DFT-PBEsol run on Ba2AlNbO6 [P4/mmm] finished: calculated VBM–CBM gap = 0.3 eV
HSE06@PBE run on Ga5AlAs6 [P3m1], -2.4% biaxial strain in the (0001) plane finished: calculated VBM–CBM gap = 1.6 eV
AM05 run on Al3NO3 [R-3m], +1% uniaxial strain along [0001] finished: calculated VBM–CBM gap = 4.1 eV
DFT (LDA) run on ZrTi2Si2Ge [Cmmm], at 10 GPa finished: calculated VBM–CBM gap = 0.0 eV
DFT-PBE run on ScGe2SbS5 [P3m1] finished: calculated VBM–CBM gap = 0.8 eV
DFT-PBE run on Sb2Ga3P5 [I-4m2] finished: calculated VBM–CBM gap = 0.0 eV
GLLB-SC run on BPS4 [I222], +1.2% biaxial strain in the (001) plane finished: calculated VBM–CBM gap = 3.7 eV; vs experiment: unstrained BPS4 (alloy, Ibam): band gap 3.3 eV (UV-vis-NIR spectroscopy)
DFT (LDA) run on InAlO3 [P63/mmc], at 3 GPa finished: calculated VBM–CBM gap = 2.4 eV
DFT-HSE06 run on Al5GaN6 [P3m1] finished: calculated VBM–CBM gap = 4.8 eV
DFT-PBE run on YAl2Si2 [P-3m1], +2.4% uniaxial strain along [1-100] finished: calculated VBM–CBM gap = 0.0 eV; vs experiment: unstrained YAl2Si2 (CaAl2Si2 type, P-3m1): band gap 0 eV (a metal, no gap)
PBE+D3(BJ) run on W4S3Se5 [P3m1] finished: calculated VBM–CBM gap = 0.8 eV
HSE06@PBE run on Mg2GeSiO6 [R3] finished: calculated VBM–CBM gap = 6.5 eV
GW (G₀W₀@PBEsol) run on Cu2O [Pn-3m] finished: calculated VBM–CBM gap = 1.3 eV; vs experiment: band gap 2.17 eV (cuprite)
DFT-PBEsol run on Li2MnCl4 [Cmmm] finished: calculated VBM–CBM gap = 1.6 eV
HSE06@PBE run on wurtzite BP, at 7.5 GPa finished: calculated VBM–CBM gap = 1.4 eV; vs experiment: BP (phase not stated) at ambient pressure: band gap 2.1 eV (approximate value)
HSE03 run on PbCa2F6 [P-3m1] finished: calculated VBM–CBM gap = 5.9 eV